Computed values

compound	space group	system	functional	remark	volume per atom [A^3/atom]	measured
hexagonal WC	P-6m2	+1.5% biaxial strain in the (11-20) plane	r2SCAN+SOC	-	10.6	unstrained WC (P-6m2): volume 10.38 Å³/atom (diffraction)
LiGaSe₂ (lithium gallium selenide)	P4̄m2, No. 115	-	DFT (PBEsol)	-	22.7	LiGaSe2 (Pna21): volume 22.98 Å³/atom (diffraction)
TeSe2	C2/m	-	HSE06+D3(BJ)	-	25.8	-
Li₇TaO₆	R3, No. 146	-2.4% [0001] uniaxial strain	AM05	-	9.2	-
CsRb₂BiF₆	R3, No. 146	(0001) plane strained biaxially by +1%	HSEsol	-	23.1	-
HfTiGe	I4/mmm, No. 139	-	hybrid DFT (HSE06)	-	17.6	-
Ba₃S₂Se	P3̄m1, No. 164	-	DFT (PBEsol)	-	33.0	-
Cs₂BeO₂	I4/mmm, No. 139	-	hybrid DFT (HSE06)	-	24.7	-
AuGaSSe	P63mc	-	HSE06+D3(BJ)	-	21.2	-
In₄PAs₂Sb	P4̄m2, No. 115	-	DFT (LDA)	-	27.9	-
Sr₂IrGe	R3m, No. 160	-	DFT (r2SCAN)	-	32.9	-
Pd₂Si₃	P6₃/mmc, No. 194	-	r2SCAN+rVV10	-	15.6	-
Ti₂TaNbN₄	I4/mmm, No. 139	-	DFT (r2SCAN)	-	10.1	-
InScAl₃N₅	R3m, No. 160	-	HSE12	-	12.1	-
SrNi₂Si₂N	I4/mmm, No. 139	+1% [100] uniaxial strain	DFT (PBEsol)	-	14.3	-
TiAs₂O₆H₂	P3̄, No. 147	-	SCAN+rVV10	-	11.7	-
CaZn₂Sn	Fm3̄m, No. 225	-	BEEF-vdW	-	22.7	-
CaYCo₂Ge₂	C2/m, No. 12	-	PET-OMat-S (machine-learned potential)	doubtful: it relaxed to a cell whose proportions differ from the given one's by over 8%	19.3	-
WO₃ (tungsten trioxide)	P2₁/c, No. 14	-	DFT (r2SCAN)	-	13.4	WO3 (P4/nmm): volume 13.83 Å³/atom (diffraction)
ReWS₃Se	P3m1, No. 156	-	HSE06+D3(BJ)	-	17.0	-
CsPbTlCl₆	P312, No. 149	(112̄0) plane strained biaxially by +2%	DFT (r2SCAN)	-	38.7	-
BaSr₂NiSi₂O₈	P3̄m1, No. 164	-	MACE-MPA-0 (machine-learned potential)	-	13.5	-
LaGa₆	P4/mmm, No. 123	-	DFT (PBEsol)	-	19.8	-
Rb₂CaCl₂I₂	I4/mmm, No. 139	under an applied pressure of 4.5 GPa	DFT (LDA)	-	30.2	-
Sr₂Ni₂In₅Sn	C2, No. 5	-	DFT (r2SCAN)	-	24.4	-
Na₈SF₆	R3̄, No. 148	-	hybrid DFT (HSE06)	-	16.0	-
PdMn7	Fm-3m	-	hybrid DFT (HSE06)	doubtful	17.1	-
RhSn2	Fm-3m	-	hybrid DFT (HSE06)	-	21.0	RhSn2 (I4/mcm): volume 19.37 Å³/atom (diffraction)
SiSn	P6₃mc, No. 186	under an applied pressure of 2 GPa	DFT (PBEsol)	-	26.1	-
Cd3SeTe2	I-4m2	-	r2SCAN+D3(BJ)-ATM	-	32.6	-
Ta₂HfSi₂C₅	P3m1, No. 156	-	r2SCAN+SOC	-	12.9	-
Mg₆SnPbNF	F4̄3m, No. 216	-	DFT (r2SCAN)	-	17.5	-